Compound & Symmetry & Case & measured & Theory & Remark & Result \\
\hline
BaAg2TiF8 (barium silver titanium fluoride) & P2/m, #10 & at 8 GPa & - & r2SCAN & - & theoretical smallest direct gap 2.027 eV \\
In6PSb5 & Pmm2 & - & - & PBEsol & - & volume 32.9 Å³ per atom \\
Pd5Ge & C2/m & - & - & HSE03 & - & volume 14.9 Å³ per atom \\
YSeF & P4/nmm, #129 & - & - & PBEsol & without LO-TO splitting & highest zone-center phonon frequency 308 cm⁻¹ \\
ordered Ba0.5Sr0.5ScS3 & Cm, #8 & - & - & r2SCAN & - & mean distance from the S site to its first shell of neighbours 2.704 Å \\
La2OS2 & P4/nmm & - & - & LDA & - & lowest optical phonon at the zone centre (negative if imaginary) -25.51 cm⁻¹ \\
Ti4RhAu7 intermetallic & C2/m, #12 & - & - & PBEsol & - & bulk modulus 170 GPa \\
Ga2S2Te & I4_1md, #109 & - & - & HSE06 & - & theoretical smallest direct gap 3.165 eV \\
Nb2ReZn & P4/mmm & - & - & PET-OMat-S (machine-learned potential) & - & volume 16.5 Å³ per atom \\
FeCo2PdN (iron cobalt palladium nitride) & P4/mmm, #123 & [110]–[001] shear strain: +1.12% & - & MACE-MPA-0 (machine-learned potential) & - & energy relative to the unstrained cell 0.416 meV/atom; shear stress 1.075 GPa \\
ordered MgSe0.25Te0.75 & R3m, #160 & - & - & GW (G0W0@r2SCAN) & - & theoretical smallest direct gap 3.492 eV \\
CoPt3 intermetallic & C2/m, #12 & biaxial ε∥ = +1.2%, (001) plane & unstrained Co0.25Pt0.75 (Pm-3m): saturation moment per atom 0.7 μB & LDA & - & net magnetic moment 0.69 μB per atom \\